Computed values

crystal & space group & system & method & remark & calculated energy band gap [eV] & observed \\
\hline
K$_{2}$NaNbSe$_{4}$ & I-42m & (100) surface, thickness t = 4.0 Å & PBEsol+DMFT & - & 2.2 & - \\
ordered InAs$_{0.5}$Sb$_{0.5}$ & C2/m & - & HSE & - & 0.0 & InAs0.5Sb0.5 (alloy, zinc blende, F-43m): band gap = 0.11 eV (film, 5 K, magneto-infrared transmission) \\
Ca$_{2}$HfO$_{4}$ & Pbam & - & evGW0@r2SCAN & - & 6.2 & - \\
MnFeCo3NiPd2 & C2/m & - & HSE & - & 0.0 & - \\
Rb$_{2}$Cd$_{2}$OSe$_{2}$ & C2/m & (010) surface, thickness t = 4.3 Å & HSE & - & 2.2 & - \\
Ba$_{2}$SrGe$_{6}$ & Immm & - & r²SCAN & - & 0.0 & - \\
InGaAl4Sb4As2 & Cm & - & PBEsol+D3 & - & 0.2 & - \\
Y$_{4}$Zn$_{3}$Al & R-3m & (10-10) surface, thickness t = 7.2 Å & r²SCAN & - & 0.0 & - \\
CaYCu$_{2}$Ge$_{2}$ & P-3m1 & (11-20) surface, thickness t = 6.3 Å & r²SCAN & - & 0.0 & - \\
NbSe$_{2}$Cl$_{2}$ & P-1 & ultrathin sheet, N = 2 layers & HSE06+D3 & - & 2.1 & - \\
ZrTiAg & I4mm & (110) surface, 8.7 Å film & r²SCAN & - & 0.0 & - \\
GaAl$_{2}$BN$_{4}$ & I-4 & (100) surface, thickness t = 6.3 Å & HSE & doubtful: a missing or small moment may come from starting with too little spin, or none & 0.2 & - \\
NbNiAl$_{2}$ & P4/mmm & (110) surface, thickness t = 4.0 Å & HSE & - & 0.0 & - \\
MgTi$_{3}$O$_{6}$ & R-3 & - & HISS & - & 1.2 & - \\
SnSe & I4/m & (100) surface, 11.4 Å film & HSE & - & 1.8 & bulk SnSe (B29, Pnma): band gap = 0.88 eV \\
VPtB & Cmcm & (001) surface, thickness t = 7.3 Å & r2SCAN+SOC & - & 0.0 & - \\
BaCo$_{2}$Si$_{2}$ & I4/mmm & - & r2SCAN-L & - & 0.0 & - \\
SrNiCuSi & P-6m2 & (11-20) surface, thickness t = 8.1 Å & GGA-PBEsol & - & 0.0 & - \\
Ag2CuIn4 & C2/m & (001) surface, 16.2 Å film & HSE & - & 0.0 & - \\
Pt$_{2}$Pd$_{2}$Ni$_{5}$ & C2/m & (100) surface, thickness t = 10.4 Å & r²SCAN & - & 0.0 & - \\
anatase TiO2 & I41/amd & - & r²SCAN & - & 2.5 & band gap = 3.3 eV (anatase, approximate value) \\
Ag$_{4}$Ga$_{4}$Se$_{3}$S$_{5}$ & P1 & - & LAK & - & 1.8 & - \\
MgHfCuZn & F-43m & (110) surface, 9.0 Å film & r²SCAN & - & 0.0 & - \\
LiSnBr$_{3}$ & R3c & (11-20) surface, thickness t = 3.6 Å & HISS & - & 4.6 & - \\